{"formula": "YPdGa2", "sg": "Cmcm", "case": "(010) surface, 10.0 Å film", "xc": "r2SCAN meta-GGA", "work function [eV]": 3.32}
{"formula": "BaIrIn2", "sg": "Cmcm", "xc": "r2SCAN meta-GGA", "formation energy [eV per atom]": -0.50}
{"formula": "Tl4InBr5", "sg": "I4/m", "xc": "r2SCAN meta-GGA", "calculated smallest direct gap [eV]": 2.091}
{"formula": "FePd5", "case": "(010) film, about 11 Å thick, with Pt for the outermost Pd", "xc": "WC", "spin polarisation near the Fermi level [%]": -17.10, "largest spin moment on one atom [μB]": 3.274}
{"formula": "anti-K2NiF4-type K4OBr2(100)", "case": "film thickness 5.1 Å", "xc": "r2SCAN+D4", "calculated band gap [eV]": 1.60}
{"formula": "Co1 H1 O2", "sg": "R-3m", "xc": "MACE-MPA-0 (machine-learned potential)", "volume [Å³ per atom]": 8.0, "experimental value": "Co1 H1 O2 (P63/mmc): volume 7.77 Å³/atom (diffraction)"}
{"formula": "Mo1 Ta6", "sg": "R-3m", "xc": "rev-vdW-DF2", "density of states within about 0.4 eV of the Fermi level [states/eV per atom]": 1.185}
{"formula": "LiBr (lithium bromide)", "sg": "P42/mnm", "xc": "r2SCAN meta-GGA", "remark": "doubtful: two programs disagree under PBEsol", "lattice constant c [Å]": 4.213}
{"formula": "Ge4 Ni1", "sg": "P4/nbm", "xc": "r2SCAN meta-GGA", "remark": "doubtful", "density of states within about 0.2 eV of the Fermi level [states/eV per atom]": 0.393}
{"formula": "Ni3TeO6-type Mn2FeWO6", "xc": "r2SCAN meta-GGA", "largest spin moment on one atom [μB]": 4.248}
{"formula": "As1 Be2 P1 Sr1", "sg": "I4mm", "xc": "DFT (PBEsol)", "volume [Å³ per atom]": 17.2}
{"formula": "Br1 Cl1 H1 Tl1", "sg": "Cm", "case": "iodine dopant on a chlorine site, site fraction 1/8", "xc": "HSE06 hybrid DFT", "lattice constant a [Å]": 8.959, "lattice constant b [Å]": 5.203, "lattice constant c [Å]": 7.350, "mean distance from the doped site to its nearest neighbour [Å]": 1.898, "change in volume per atom [%]": 1.095}
{"formula": "Sr2V2O7 (distrontium divanadate)", "sg": "P-1", "case": "neutral native strontium interstitial, 44 atoms per supercell", "xc": "HSE06 hybrid DFT", "largest shift of a host atom [Å]": 0.704}
{"formula": "RhSn2", "sg": "I4/mcm", "xc": "r2SCAN+SOC", "volume [Å³ per atom]": 19.7, "experimental value": "volume 19.37 Å³/atom (diffraction)"}
{"formula": "Bf-titanium monoboride", "xc": "DFT (PBEsol)", "density of states within about 0.2 eV of the Fermi level [states/eV per atom]": 0.532, "mean Fermi velocity [10⁵ m/s]": 3.740}
{"formula": "Ni8 Sb1(001)", "sg": "I4/mmm", "case": "film thickness 5.4 Å", "xc": "DFT (PBEsol)", "remark": "doubtful", "density of states within about 0.2 eV of the Fermi level [states/eV per atom]": 1.584, "spin polarisation near the Fermi level [%]": -59.55}